First-principles data

When Ba3 In2 Sn3 [Cmcm, #63] is calculated with DFT (r2SCAN), the ħω_p is 1.44 eV, the rms Fermi velocity ⟨v_F²⟩^(1/2) is 3.52 ×10⁵ m/s, the ρ$_{0λ}$ product is 90.3 ×10⁻¹⁶ Ω m², the min. plasma freq. is 1.19 eV, the highest plasma frequency ω$_p$ in any direction is 1.57 eV and the figure of merit ρλ along the optimal transport axis is 79.7 ×10⁻¹⁶ Ω m².

When Br1 Hg2 I1 S1 [C2/m, #12] is calculated with r2SCAN+rVV10, the absolute value of eQV_zz/h at the iodine nucleus is 795 MHz, the maximum iodine nuclear quadrupole resonance (NQR) frequency is 228 MHz, the electric field gradient (EFG) V$_{zz}$ at bromine nuclei is 41.3 ×10²¹ V/m², the EFG asymmetry parameter η at the Br site is 0.11, the absolute value of eQV_zz/h at the bromine nucleus is 308 MHz and the maximum bromine nuclear quadrupole resonance (NQR) frequency is 154 MHz.

We ran DFT (r2SCAN) on Au4 La1 Y1 [P4/mmm, #123] and found that its width of the energy range where the principal components of Re ε differ in sign is 0.00 eV and its interband ε$_2$ averaged over 800–2500 nm is 21.

We ran DFT (r2SCAN) on In1 Mg2 Zn1 [Pmmm, #47] and found that its optical reflectivity R at 450 nm is 83 %, its optical reflectivity R at 550 nm is 81 %, its optical reflectivity R at 633 nm is 72 % and its optical reflectivity R at 650 nm is 71 %.

When Cl6 Li1 Pu1 Tl1 [P-31c, #163] is calculated with r2SCAN+rVV10, the net magnetization is 0.44 μB/atom.

When Rb3 Sc2 Se6 U1 [C2/m, #12] is calculated with r2SCAN+rVV10, the 4p orbital population per Rb atom (occupied states) is 6.0, the centre of gravity of the occupied Rb 4p states with respect to the top of the valence band is -12.55 eV, the 3d orbital population per Sc atom (occupied states) is 1.6, the 6d orbital population per U atom (occupied states) is 2.0, the 5f orbital population per U atom (occupied states) is 3.2 and the centre of gravity of the occupied U 5f states with respect to the top of the valence band is -0.29 eV.

When Ho1 Si1 Ti1 [P4/nmm, #129] is calculated with DFT (r2SCAN), the interband ε$_2$ at 3 eV is 12 and the interband ε$_2$ at 5 eV is 6.6.

We ran r2SCAN+rVV10 on Ge2 Se3 Sn1 Y6 [C2/m, #12] and found that its density of states at the Fermi level is 0.17 per eV per atom.

We ran r2SCAN+rVV10 on C$_{10}$H$_8$O$_4$N$_6$ [P-1, #2] and found that its 2p orbital population per N atom (occupied states) is 2.9 and its centre of gravity of the occupied N 2p states with respect to the top of the valence band is -5.77 eV.

We ran r2SCAN shifted to the HSE06 gap on Fe1 Ge1 O1 Te1 [P2$_1$2$_1$2$_1$, #19] and found that its static index of refraction (electronic only) is 5.21, its electronic dielectric constant is 27.2, its real refractive index (589 nm) is 3.08, its long-wavelength birefringence is 1.548, its birefringence Δn at 589 nm is 0.287 and its energy at which direct absorption first reaches 1 per micrometre is 0.23 eV.

We ran DFT (r2SCAN) on Mg2 N1 Sn1 [R-3m, #166] and found that its electric field gradient (EFG) V$_{zz}$ at nitrogen nuclei is 2.43 ×10²¹ V/m², its EFG asymmetry parameter η at the N site is 0.00, its absolute value of eQV_zz/h at the nitrogen nucleus is 1.20 MHz and its maximum nitrogen nuclear quadrupole resonance (NQR) frequency is 0.901 MHz.

When Cs2TcBrCl5 [I4mm] is calculated with r2SCAN+rVV10, the electron density-of-states effective mass is 4.9 m_0, the N$_C$ (300 K) is 2.7e+20 cm^-3, the spacing of the two lowest conduction bands in the spin channel of the CBM is 0.02 eV, the hole effective mass m$_p$* is 5.9 m_0, the density of states effective mass of holes is 8.9 m_0 and the effective density of states at the valence band edge at 300 K is 6.7e+20 cm^-3.

When Pt4 Si4 Sr1 [I4/m, #87] is calculated with DFT (r2SCAN), the formation energy is -0.87 eV/atom.

When FeCmO$_3$ [Pnma, #62] is calculated with r2SCAN+U, the m$_e$* is 8.60 m_0.

When C14H14FeO7 [P21] is calculated with r2SCAN+rVV10, the average Bader volume of Fe is 9.0 Å3, the average Bader volume of H is 6.4 Å3, the average Bader volume of C is 8.5 Å3 and the average Bader volume of O is 17.2 Å3.

When Ca1 Mg6 Si2 [P4/mmm, #123] is calculated with DFT (r2SCAN), the interband ε$_2$ at 3 eV is 9.7 and the interband ε$_2$ at 5 eV is 3.2.

When Sr2Pt6AlB [R-3m] is calculated with DFT (r2SCAN), the shear modulus is 47.3 GPa, the modulus of elasticity in tension is 127 GPa, the Poisson's ratio is 0.34, the crystallographic density D$_x$ is 12.4 g/cm^3, the bulk modulus is 134 GPa and the A$_U$ is 0.48.

When LaInO3 [R-3c] is calculated with DFT (r2SCAN), the average Bader volume of La is 18.9 Å3, the average Bader volume of In is 11.0 Å3 and the average Bader volume of O is 13.5 Å3.

We ran r2SCAN+rVV10 on Ag2 Dy1 Er1 Te4 [Cmm2, #35] and found that its hole effective mass along the c axis is 0.36 m_0, its hole effective mass along the b axis is 0.48 m_0 and its hole effective mass along the a axis is 0.49 m_0.

We ran r2SCAN+rVV10 on Fr2 I6 Lu1 Na1 [Fm-3m, #225] and found that its maximum iodine nuclear quadrupole resonance (NQR) frequency is 83.9 MHz.

When elpasolite K$_2$NaLuF$_6$ is calculated with DFT (r2SCAN), the compression modulus is 44 GPa.

We ran DFT (r2SCAN) on Al8 Ca1 Cu4 [I4/mmm, #139] and found that its ε′(633 nm) is -4.7 and its imaginary part of the dielectric function at 633 nm is 39.

Measurements on Ga1 In1 S3 (P61) find a band gap of 2.73 eV (imaging spectroscopic ellipsometry). We ran hybrid DFT (HSE06) on Ga1 In1 S3 [Cmc2$_1$, #36] and found that its calculated smallest direct band-gap energy E$_g$,dir is 2.92 eV and its calculated band gap in the presence of spin-orbit coupling is 2.76 eV.

When HfMnSi [I4/mmm] is calculated with DFT (r2SCAN), the density of states at the Fermi level with spin-orbit coupling is 0.59 per eV per atom and the E$_{coh}$ with spin-orbit coupling is 5.30 eV/atom.